First-principles data

Compound  Space group  Case  experiment  Functional  Remark  Result
BaSrHfTiO6  Pmmm  +0.5% biaxial strain in the (001) plane  -  PET-MAD-S 1.6+D3(BJ) (machine-learned potential)  -  V/N 13.3 Å³ per atom
Fe9CoPt2  #10  -  -  DFT (LDA)  -  net magnetic moment μ 2.16 μB/atom
MgZnW2O8  #3  -  -  DFT-PBE  -  minimum first-shell distance around Zn 2.046 Å; longest Zn–X distance (X = first-shell neighbor) 2.258 Å
Mg3BiPAs2  #187  pressurized to 0.5 GPa  -  DFT-r2SCAN  -  V/N 29.1 Å³ per atom
V2SiN2S2  P-6m2  -2.4% biaxial strain in the (0001) plane, other dimensions held  -  DFT-PBE  without LO-TO splitting  highest-frequency Γ mode without LO–TO splitting 992 cm^-1
Ta3SbO10  #99  pressurized to 9 GPa  -  DFT-PBE  -  V/N 17.8 Å³ per atom
Fe2Ni3  #166  (0001) in-plane biaxial strain of -0.75%  -  DFT-PBEsol  -  relative change in the (0001) interplanar spacing 0.383 %
HfSnS2Se2  -  freestanding sheet, uniaxially strained in-plane by +3%, normal to a shortest lattice vector, remaining dimensions unchanged  -  DFT-PBEsol  -  electron work function 5.87 eV
InGa2As3  I-4m2  +1.2% biaxial strain in the (001) plane  -  PET-OMAD-S (machine-learned potential)  -  V/N 24.8 Å³ per atom
CrZrCN  #160  at the lattice parameters of CrTiCN  -  DFT-r2SCAN  -  D(E) averaged from about 0.2 eV below to about 0.2 eV above EF 0.385 states/eV per atom; Fermi-surface average of vF 4.068 10⁵ m/s; spin polarization near the Fermi level 53.11 %; maximum site-projected spin moment 2.367 μ_B
W3ReS2Se6  #6  (001) in-plane biaxial strain of +1%  -  PBE+D3(BJ)  -  lattice parameter a 5.662 Å; cell parameter along the b axis 3.251 Å; unit-cell edge length c 12.58 Å; D_calc 9.147 g/cm³; mean distance to the closest neighbouring atom 2.487 Å; minimum first-shell distance around S 2.421 Å
AuCuSn2  Imm2  -1.5% uniaxial strain along [010]  -  MACE-MPA-0 (machine-learned potential)  -  E(ε) − E(0) 1.521 meV atom⁻¹; uniaxial stress (tension positive) -1.537 GPa
4H-silicon carbide  -  P63mc before relaxation  density = 3.2 g/cm³ (4-layer polytype, ceramic, sintered, mixed 4H/6H, powder with 1.69 wt% O), a = 3.081, c = 10.085 Å (4H)  DFT-r2SCAN  -  D_calc 3.225 g/cm³; mean distance to the closest neighbouring atom 1.884 Å; lattice parameter a 3.077 Å; unit-cell edge length c 10.07 Å; minimum distance from Si to any other atom 1.883 Å
Ba2BiTaO6  #123  -  -  SevenNet-0 (machine-learned potential)  -  V/N 16.3 Å³ per atom
B20 PtAl  P213  at 6 GPa  PtAl (P213) at ambient pressure: melting point = 1827 K  DFT-r2SCAN  -  temperature of fusion (T_fus) 1979 K
InGaP2  #156  (10-10) in-plane biaxial strain of -0.75%  unstrained InGaP2 (alloy, F-43m): band gap = 1.9 eV (295 K)  HSE06@PBE  -  calculated min. direct gap 1.305 eV
TiPtSe4  #10  -  -  DFT-PBE  doubtful: it includes the strain energy of another functional's geometry  formation energy from the elements -0.66 eV/atom
SiGe  #44  -  -  DFT-r2SCAN  -  V/N 22.7 Å³ per atom
HgRuP2  #160  pressurized to 1.5 GPa  -  DFT-r2SCAN  -  V/N 20.4 Å³ per atom
ScBiAl2O6  #146  -  -  mBJ  -  electron band mass 0.74 m0
GaAl2PAs2  #156  ε_[0001] = -1.5%, uniaxial  -  HSE06@PBE  -  calculated min. direct gap 2.072 eV
ZrSSe  -  freestanding sheet, under an in-plane biaxial strain of +3%  -  DFT-PBEsol  -  electron band mass 0.51 m0
Co3Ge2S2  #166  ε_[0001] = -2.4%, uniaxial  -  PET-OMat-S (machine-learned potential)  -  V/N 13.8 Å³ per atom
TiSi (titanium monosilicide)  #65  under uniaxial strain of -3% in the [001] direction, other dimensions fixed  -  DFT-PBEsol  without LO-TO splitting  highest-frequency Γ mode without LO–TO splitting 397 cm^-1
MoIrSe2Te2  #10  -  -  DFT-PBE  -  D_calc 8.595 g/cm³; mean distance to the closest neighbouring atom 2.600 Å; lattice parameter a 5.355 Å; cell parameter along the b axis 3.917 Å; unit-cell edge length c 6.468 Å; conventional unit-cell parameter β 92.99 deg
TiNbMo2  #44  under uniaxial strain of +1.6% in the [100] direction, other dimensions fixed  -  DFT-PBEsol  -  D(E) averaged from about 0.2 eV below to about 0.2 eV above EF 0.876 states/eV per atom; Fermi-surface average of vF 4.201 10⁵ m/s; E(ε) − E(0) 3.604 meV atom⁻¹; uniaxial stress (tension positive) 5.056 GPa
Cs2CuO2  I4/mmm  -  -  DFT-PBEsol  -  D(E) averaged from about 0.2 eV below to about 0.2 eV above EF 0.704 states/eV per atom; spin polarization near the Fermi level -98.75 %; maximum site-projected spin moment 0.342 μ_B
Ni6CSi2  P-62m  -  -  DFT-PBEsol  -  D_calc 7.847 g/cm³; mean distance to the closest neighbouring atom 2.178 Å; lattice parameter a 6.081 Å; unit-cell edge length c 2.778 Å; mean C-site bond distance (CN = 6) 1.996 Å
Li2PtMnF7  #74  -  -  PBE+U  -  formation energy from the elements -2.43 eV/atom
purple plague (AuAl2)  #225  ε_[111] = +0.5%, uniaxial  -  optB88-vdW  -  lowest zone-center optical phonon frequency (negative if imaginary) 206.5 cm^-1
GaAl3N4  #156  (0001) in-plane biaxial strain of -1.5%, no out-of-plane cell relaxation  -  DFT-PBEsol  -  lowest zone-center optical phonon frequency (negative if imaginary) 127.3 cm^-1; ε∞ (isotropic average) 4.772
Cu2S (copper(I) sulfide)  #224  -  Cu2S (phase not stated): density = 5.6 g/cm³ (293 to 298 K)  DFT-r2SCAN  -  D_calc 4.466 g/cm³; mean distance to the closest neighbouring atom 2.126 Å; lattice parameter a 4.910 Å; mean S-site bond distance (CN = 4) 2.126 Å